Pt-Au compound Pt₂Au [C2/c, no. 15]; DFT (PBEsol); N(E) within ~0.4 eV of E_F 1.179 states/eV per atom
Li₄Zn₄AsP₃ [P4̄3m, no. 215]; DFT (PBE); direction-averaged hole mass m_h (harmonic mean) 0.195 m₀; Voigt–Reuss–Hill shear modulus 48.12 GPa; E_VRH 114.4 GPa; highest Γ-point phonon frequency of the simulation cell 388.8 1/cm; excess enthalpy over a mechanical mixture of F4̄3m LiZnAs and F4̄3m LiZnP 3.949 meV per atom; ν_VRH 0.189
KLaMg2O4 [P4/mmm]; MACE-MPA-0 (machine-learned potential); volume per atom 15.4 A^3/atom
ordered MoS₁.₅Se₀.₅ [Cm, no. 8], Ta substitutional on Mo (site 4 of 4), 12.5% Ta doping; GFN1-xTB (tight binding); calculated largest E_g near the Fermi energy 0.967 eV; calculated HOMO-LUMO gap 0.000 eV; vs measured: MoS1.5Se0.5 (alloy, P63/mmc): optical gap 1.79 eV (1 layer, photoluminescence)
Ni2GeSi [Pmc21], (010) surface, 5.7 Å film; MACE-MPA-0 (machine-learned potential); specific surface energy 1.85 J m⁻²
ordered Hf₀.₄Zr₀.₆S₂ [C2/m, no. 12]; r2SCAN+D3(BJ); calculated direct band gap 1.315 eV
In₄Al₂As₅Sb [P1, no. 1], Ge substitutional on Al (site 1 of 2), 1 of 4 replaced; DFT (r2SCAN); a-axis length 4.311 Å; unit cell dimension b 7.416 Å; c-axis lattice parameter 11.29 Å; mean distance between the dopant and its 4 nearest neighbours 2.595 Å; change in cell volume per atom 1.219 %
barium monoferrite (BaFe₂S₄); DFT (PBE); a-axis length 7.757 Å; c-axis lattice parameter 5.214 Å; vs measured: a = 7.678, c = 5.292 Å (β)